Na2Ti2Sb2O (I4/mmm) by revPBE+D3 → lattice constant a 4.097 angstrom, lattice parameter c 16.016 angstrom; vs measured: a = 4.144, c = 16.561 Å (anti-K2NiF4 type)
rocksalt lanthanum nitride (Fm-3m, No. 225) by SCAN → lattice constant a 5.295 angstrom; vs measured: a = 5.295 Å (NaCl type)
cubic sodium tungstate by B3LYP → lattice constant a 9.201 angstrom; vs measured: a = 9.13 Å (298 K, time-of-flight neutron powder diffraction)
delta′-LiAl3 by MS2 → lattice constant a 3.989 angstrom; vs measured: a = 4.01 Å (δ' (L12))
gallium tribromide (P2_1/c, No. 14) by vdW-DF3-opt2 → lattice constant a 8.814 angstrom, b lattice parameter 5.492 angstrom, lattice parameter c 10.849 angstrom, lattice angle β 107.62 °
GdIn3 (Pm-3m, No. 221) by PBE+D3 → lattice constant a 4.597 angstrom; vs measured: a = 4.61 Å (AuCu3 type, X-ray diffraction)
vanadyl molybdate (P4/n, No. 85) by LDA → lattice constant a 6.574 angstrom, lattice parameter c 4.085 angstrom; vs measured: a = 6.608, c = 4.265 Å (diffraction)
chalcopyrite AgAlS2 (I-42d) by LAK → lattice constant a 5.850 angstrom, lattice parameter c 10.350 angstrom; vs measured: a = 5.707, c = 10.28 Å (chalcopyrite, 298 K)
Ti2AlC MAX phase by revPBE+D3 → lattice constant a 3.010 angstrom, lattice parameter c 13.479 angstrom; vs measured: a = 3.063, c = 13.645 Å (powder, X-ray diffraction)
ytterbium phosphide (Fm-3m, No. 225) by optB86b-vdW → lattice constant a 5.572 angstrom; vs measured: a = 5.555 Å (NaCl type)
CuCd(SeO3)2 (P21/c) by vdW-DF2 → lattice constant a 7.798 angstrom, b lattice parameter 10.841 angstrom, lattice parameter c 7.449 angstrom, lattice angle β 94.11 °
α-dysprosium by SCAN → lattice constant a 3.587 angstrom, lattice parameter c 5.567 angstrom; vs measured: a = 3.59, c = 5.65 Å (293 K)
lanthanum tetraboride (P4/mbm, No. 127) by revTPSS → lattice constant a 7.280 angstrom, lattice parameter c 4.158 angstrom; vs measured: a = 7.323, c = 4.181 Å (tetragonal)
scheelite-type barium molybdate (I4_1/a, No. 88) by RPBE → lattice constant a 5.742 angstrom, lattice parameter c 13.243 angstrom; vs measured: a = 5.572, c = 12.8 Å (tetragonal, ball-milled 5 h at 500 rpm, 24 nm crystallites, powder XRD)
GdCd4O(BO3)3 (Cm, No. 8) by PBEsol → lattice constant a 7.901 angstrom, b lattice parameter 15.649 angstrom, lattice parameter c 3.519 angstrom, lattice angle β 100.01 °
cerium tetraboride (P4/mbm, No. 127) by HSE06 → lattice constant a 7.230 angstrom, lattice parameter c 4.121 angstrom; vs measured: a = 7.205, c = 4.09 Å (UB4 type, X-ray diffraction)
D8m pentamolybdenum trisilicide by r2SCAN → lattice constant a 9.640 angstrom, lattice parameter c 4.895 angstrom; vs measured: a = 9.648, c = 4.903 Å (tetragonal D8m (W5Si3 type), 300 K, powder XRD refinement)
osmium digermanide (C2/m, No. 12) by revPBE → lattice constant a 9.127 angstrom, b lattice parameter 3.145 angstrom, lattice parameter c 7.787 angstrom, lattice angle β 119.18 °
C (Fd-3m) by PBE+D3 → lattice constant a 3.557 angstrom; vs measured: a = 3.57 Å (cubic, 298 K)
AlVTe2O8 (P2_1/c, No. 14) by r2SCAN → lattice constant a 8.002 angstrom, b lattice parameter 4.821 angstrom, lattice parameter c 17.649 angstrom, lattice angle β 112.85 °; vs measured: a = 7.935 Å (298 K, X-ray diffraction, on the paper's own axes)
NdPt2 (Fd-3m, No. 227) by B3LYP → lattice constant a 7.873 angstrom; vs measured: a = 7.694 Å (C15 Cu2Mg type)
double perovskite Sr2CaWO6 (P2_1/c, No. 14) by revTPSS → lattice constant a 5.765 angstrom, b lattice parameter 5.891 angstrom, lattice parameter c 10.046 angstrom, lattice angle β 125.24 °; vs measured: a = 5.77, b = 5.854 Å (powder X-ray diffraction, on the paper's own axes)
Sm-211 (BaSm2CuO5) by PBE+D3 → lattice constant a 12.362 angstrom, b lattice parameter 5.756 angstrom, lattice parameter c 7.303 angstrom; vs measured: a = 12.405, b = 5.744, c = 7.283 Å (diffraction, on the paper's own axes)
LaAl (Cmcm) by HSEsol → lattice constant a 9.374 angstrom, b lattice parameter 7.734 angstrom, lattice parameter c 5.713 angstrom